DFT results

PBE+D3(BJ) gives ordered AlSe₀.₅S₀.₅ [P-3m1] a mass density of 2.984 g/cm³, an average nearest-neighbor distance ⟨dNN⟩ of 2.382 angstrom, an a of 3.638 angstrom, a unit-cell edge length c of 16.03 angstrom and a mean distance d_avg of the 4 nearest atoms from the Al site of 2.429 angstrom. DFT-PBEsol gives titanium orthosilicate [F-43m] a mass density of 1.893 g/cm³, an average nearest-neighbor distance ⟨dNN⟩ of 1.651 angstrom, an a of 7.889 angstrom and a mean distance d_avg of the 4 nearest atoms from the Ti site of 1.794 angstrom. DFT-PBE predicts that Al₅Co₂Pt₃ [C2/m] has a mass density of 10.27 g/cm³, an average nearest-neighbor distance ⟨dNN⟩ of 2.529 angstrom, an a of 13.76 angstrom, a lattice constant b of 3.988 angstrom, a unit-cell edge length c of 5.277 angstrom and a conventional-cell β of 110.6 degrees. DFT-PBEsol predicts that Cu2FeSnSe4 [I-42m] (remark: not the ground state) has a mass density of 5.766 g/cm³, an average nearest-neighbor distance ⟨dNN⟩ of 2.401 angstrom, an a of 5.668 angstrom, a unit-cell edge length c of 11.07 angstrom and a mean distance d_avg of the 4 nearest atoms from the Fe site of 2.361 angstrom. In the lab, it shows a density of 5.59 g/cm³ (tetragonal, calculated from X-ray cell) and a = 5.704, c = 11.261 Å (polycrystal, X-ray diffraction). DFT-PBE gives rock-salt ZrC [Fm-3m] (+3% uniaxial strain along [001]) a mass density of 6.435 g/cm³, an average nearest-neighbor distance ⟨dNN⟩ of 2.343 angstrom, a distance from carbon to the closest atom in its first coordination shell of 2.343 angstrom, a maximum first-shell C–neighbour separation r_max of 2.426 angstrom and a strain averaged over the two transverse directions of -0.513 %. Measurements on unstrained ZrC (Fm-3m) find a density of 6.7 g/cm³ (ceramic, bulk density). rev-vdW-DF2 predicts that ordered W₀.₅Mo₀.₅O₃ [Pm] has a mass density of 6.126 g/cm³ and an average nearest-neighbor distance ⟨dNN⟩ of 1.788 angstrom. DFT-PBE gives LuScAl₂O₆ [P3m1] a mass density of 5.072 g/cm³, an average nearest-neighbor distance ⟨dNN⟩ of 1.910 angstrom, an a of 3.203 angstrom, a unit-cell edge length c of 13.63 angstrom and an average distance from the Al site to the atoms in its nearest-neighbour shell of 2.373 angstrom. rev-vdW-DF2 gives AuInB₂C₂ [P-3m1] a mass density of 8.553 g/cm³, an average nearest-neighbor distance ⟨dNN⟩ of 2.019 angstrom, an a of 2.811 angstrom, a unit-cell edge length c of 10.14 angstrom and a mean distance d_avg of the 12 nearest atoms from the In site of 2.958 angstrom. DFT-PBE gives CsP2BiSe6 [P21] a mass density of 4.544 g/cm³, an average nearest-neighbor distance ⟨dNN⟩ of 2.415 angstrom, an a of 7.224 angstrom, a lattice constant b of 7.848 angstrom, a unit-cell edge length c of 11.37 angstrom and a conventional-cell β of 95.80 degrees. DFT-PBE predicts that ordered SrHf₀.₅Ti₀.₅O₃ [P4/mmm] has a mass density of 6.230 g/cm³, an average nearest-neighbor distance ⟨dNN⟩ of 2.153 angstrom, an a of 4.059 angstrom, a unit-cell edge length c of 8.049 angstrom and a mean distance d_avg of the 6 nearest atoms from the Ti site of 1.998 angstrom. DFT-PBEsol gives zinc-blende aluminum nitride (-0.8% equibiaxial strain in (001)) a mass density of 3.270 g/cm³, an average nearest-neighbor distance ⟨dNN⟩ of 1.891 angstrom, a distance from nitrogen to the closest atom in its first coordination shell of 1.891 angstrom, a maximum first-shell N–neighbour separation r_max of 1.891 angstrom and a perpendicular strain ε⊥ along the (001) normal of 0.865 %. Experiment gives unstrained AlN (2H, P63mc) a density of 3.26 g/cm³. DFT-r2SCAN gives ordered Sr₀.₅Ca₀.₅Ti₀.₅Zr₀.₅O₃ [F-43m] a mass density of 4.681 g/cm³, an average nearest-neighbor distance ⟨dNN⟩ of 2.135 angstrom, an a of 8.015 angstrom and a mean distance d_avg of the 6 nearest atoms from the Ti site of 1.945 angstrom. DFT-PBEsol gives ZnGa₃ [Pm-3m] a mass density of 6.804 g/cm³, an average nearest-neighbor distance ⟨dNN⟩ of 2.872 angstrom, an a of 4.062 angstrom and a mean distance d_avg of the 12 nearest atoms from the Ga site of 2.872 angstrom. DFT-PBEsol gives InPdNiAu [P3m1] a mass density of 12.49 g/cm³, an average nearest-neighbor distance ⟨dNN⟩ of 2.644 angstrom, an a of 2.925 angstrom, a unit-cell edge length c of 8.559 angstrom and a mean distance d_avg of the 3 nearest atoms from the In site of 2.596 angstrom. DFT-r2SCAN gives Pt₆RhIr [P-6m2] a mass density of 20.21 g/cm³, an average nearest-neighbor distance ⟨dNN⟩ of 2.715 angstrom, an a of 5.462 angstrom, a unit-cell edge length c of 4.661 angstrom and a mean distance d_avg of the 12 nearest atoms from the Pt site of 2.773 angstrom. DFT-r2SCAN predicts that WTiC₂ [Pmm2] has a mass density of 9.962 g/cm³, an average nearest-neighbor distance ⟨dNN⟩ of 2.176 angstrom, an a of 2.787 angstrom, a lattice constant b of 2.956 angstrom, a unit-cell edge length c of 5.174 angstrom and a mean distance d_avg of the 6 nearest atoms from the Ti site of 2.237 angstrom.